When MnBr2 (manganous bromide) [#164] is calculated with r2SCAN+U+rVV10, at 300 K with vibrations, the r2SCAN+U volume at 300 K including vibrational effects is 27.45 Å³/atom. Experiment gives BaNd2NiO5 (Immm) a volume of 14.70 Å³/atom (diffraction). When BaNd2NiO5 [Immm] is calculated with r2SCAN+U, at 300 K with vibrations, the r2SCAN+U volume at 300 K including vibrational effects is 15.09 Å³/atom. Experimentally, FeBO3 (R-3c) has a volume of 8.95 Å³/atom (diffraction). When calcite-type iron(III) borate is calculated with r2SCAN+U, at 300 K with vibrations, the r2SCAN+U volume at 300 K including vibrational effects is 9.11 Å³/atom. When HfVO4 [C2/m] is calculated with r2SCAN+U, at 300 K with vibrations, the r2SCAN+U volume at 300 K including vibrational effects is 13.05 Å³/atom. We ran r2SCAN+U, at 300 K with vibrations on Sr9Ni7O21 [#167] and found that its r2SCAN+U volume at 300 K including vibrational effects is 12.70 Å³/atom. We ran r2SCAN+U, at 300 K with vibrations on BaMn2O(PO4)2 [C2] and found that its r2SCAN+U volume at 300 K including vibrational effects is 13.46 Å³/atom. When PbVO3 (P4mm) is measured, the volume is 13.53 Å³/atom (300 K, diffraction). We ran r2SCAN+U, at 300 K with vibrations on PbVO3 [P4mm] and found that its r2SCAN+U volume at 300 K including vibrational effects is 13.85 Å³/atom. We ran r2SCAN+U, at 300 K with vibrations on FeCrTeO6 [#102] and found that its r2SCAN+U volume at 300 K including vibrational effects is 10.72 Å³/atom.